Within DFT (PBEsol), MnHgTe2 [#8] is found to have a mean electron mass of 0.08 m_e.

Within PBE+D3(BJ), γ-InSe [R3m] (+3% uniaxial strain along [0001], other dimensions held) is found to have a mean distance to the nearest neighbour of 2.665 Å, a shortest distance from Se to its first shell of neighbours of 2.665 Å and a longest distance from Se to its first shell of neighbours of 2.665 Å.

TiSnHf2O8 [#121] was studied in MACE-MPA-0+D3(BJ) (machine-learned potential), where its volume equals 10.9 Å³/atom.

Within DFT (r2SCAN), CdMgGeSiO6 [#146] (+3% (0001) biaxial strain) is found to have a volume of 10.5 Å³/atom.

A freestanding sheet of GaTlSSe was studied in DFT (PBEsol) (remark: doubtful), where its electron affinity equals 5.14 eV.

Within PBE+D3(BJ), AuSbS2 [#99] (+2.4% strain along [110], no Poisson relaxation) (remark: without LO-TO splitting) is found to have a top optical phonon of 300 cm-1.

Al3ScO6 [#164] (at p = 4 GPa) was studied in DFT (PBE), where its hole mass (harmonic mean over directions) equals 0.819 m_e.

VHf2N3 [#10] (-1.2% (001) biaxial strain) was studied in DFT (PBEsol), where its volume equals 10.4 Å³/atom.

ZnNa2Br4 [#62] (-1.5% (001) biaxial strain) was studied in DFT (r2SCAN), where its volume equals 28.9 Å³/atom. In the lab, unstrained ZnNa2Br4 (Pnma) shows a volume of 29.81 Å³/atom (diffraction).

AlGaMn2 [#47] was studied in DFT (PBE), where its lattice constant a equals 2.728 Å, its lattice constant b equals 3.587 Å, its lattice constant c equals 5.439 Å, its density equals 6.445 g/cm³ and its mean distance to the nearest neighbour equals 2.631 Å.

fcc Fe was studied in CHGNet 0.3.0 (machine-learned potential) (remark: not the ground state), where its elastic constant C11 equals 30.84 GPa, its elastic constant C12 equals 52.33 GPa and its elastic constant C44 equals 67.39 GPa. In experiments on Fe (Fm-3m), the C11 is 154 GPa (γ (fcc), single crystal, 1428 K, adiabatic, approximate), the C12 is 122 GPa (γ (fcc), single crystal, 1428 K, adiabatic, approximate) and the C44 is 77 GPa (fcc, 1428 K).

Within DFT (LDA), VMo4 [Fmmm] (-4.5% uniaxial strain along [100]) is found to have a density of states within about 0.2 eV of the Fermi level of 0.608 states/eV per atom.

Within DFT (PBEsol), InTlCd4Sr2 [#166] is found to have a volume of 25.8 Å³/atom.

BP [#187] was studied in r2SCAN+rVV10 (remark: doubtful: it includes the strain energy of another functional's geometry), where its energy relative to the zinc blende structure equals 1461 meV/atom.

Within DFT (PBEsol), Ba2SrRu3O9 [P4/mmm] is found to have a volume of 12.4 Å³/atom.

SnAuCu2 [#225] was studied in DFT (LDA) (remark: doubtful: it includes the strain energy of another functional's geometry), where its energy of formation equals 0.04 eV/atom.

Within rev-vdW-DF2, MoWSeTe3 [#156] is found to have a lattice constant a of 3.487 Å, a lattice constant c of 13.83 Å, a density of 8.453 g/cm³, a mean distance to the nearest neighbour of 2.680 Å, a shortest distance from Mo to its first shell of neighbours of 2.569 Å and a longest distance from Mo to its first shell of neighbours of 2.738 Å.

Within MACE-MPA-0 (machine-learned potential), Cu4NiCo3 [#5] (-0.5% (100) biaxial strain) is found to have an energy relative to the unstrained cell of 0.636 meV/atom and a mean in-plane stress, positive in tension of -1.802 GPa.

Within hybrid DFT (HSE06), CoAgO2 [#166] (shear strain of +3% between the [0001] and [11-20] directions) is found to have a theoretical smallest direct gap of 3.452 eV.

Within MACE-MPA-0 (machine-learned potential), TaMoC2 [#164] is found to have a volume of 11.1 Å³/atom.

Ga3NPAs [#156] (-2.4% (11-20) biaxial strain) was studied in PET-OMat-S (machine-learned potential), where its energy relative to the unstrained cell equals 11.83 meV/atom and its mean in-plane stress, positive in tension equals -4.362 GPa.

Within MACE-MPA-0 (machine-learned potential), CuKO [#123] is found to have a bulk modulus of 32 GPa.

Within GW (G₀W₀@LDA), rhombohedral CsGeCl3 [#160] (+0.75% [1-100] uniaxial strain) is found to have a theoretical band gap of 3.74 eV.

Within PET-OMAD-S (machine-learned potential), Ga5P3As2 [#160] is found to have an energy of formation of -0.36 eV/atom.

tetragonal perovskite TaSrNO2 (+3% (100) biaxial strain) was studied in DFT (PBEsol), where its volume equals 13.4 Å³/atom.

Within CHGNet 0.3.0 (machine-learned potential), hexagonal diamond Si [P63/mmc] is found to have a shear modulus (Hill average) of 46.93 GPa, a Young's modulus (Hill average) of 118.9 GPa, an energy relative to the diamond structure of -0.460 meV/atom, a Poisson's ratio (Hill average) of 0.267, a Vickers hardness (empirical estimate) of 7.087 GPa and a longitudinal speed of sound in a polycrystal of 8.017 km/s. When Si (Fd-3m) is measured, the shear modulus is 64.1 GPa, the Poisson's ratio is 0.22 (298 K), the microindentation hardness is 1150 kgf/mm² and the longitudinal speed of sound is 9.04 km/s. When Si (diamond cubic, Fd-3m) is measured, the Young's modulus is 179 GPa (298 K).

Within DFT (PBEsol), Nb2Mo3Co3 [Amm2] is found to have a density of states within about 0.2 eV of the Fermi level of 1.283 states/eV per atom.

BiTl2SbTe4 [#12] (-0.75% [100] uniaxial strain) was studied in DFT (PBE), where its longest distance from Sb to its first shell of neighbours equals 3.116 Å and its mean transverse strain equals 0.206 %.

Cu2SrAs2 [#164] (+2.4% (0001) biaxial strain) was studied in optB88-vdW, where its density of states within about 0.2 eV of the Fermi level equals 0.725 states/eV per atom.

Within GLLB-SC, CdPbSe2 [#156] (remark: doubtful) is found to have a hole mass (harmonic mean over directions) of 0.637 m_e.

Within DFT (PBEsol), SnSi4C5 [#156] (+3% [11-20] uniaxial strain) is found to have a lowest optical phonon at the zone centre (negative if imaginary) of 98.24 cm⁻¹, a mean electronic relative permittivity of 7.750 and a long-wavelength refractive index (mean over directions) of 2.784.

Within DFT (PBEsol), AlGa2As3 [#44] is found to have a shear modulus (Hill average) of 41.47 GPa and a Young's modulus (Hill average) of 104.0 GPa.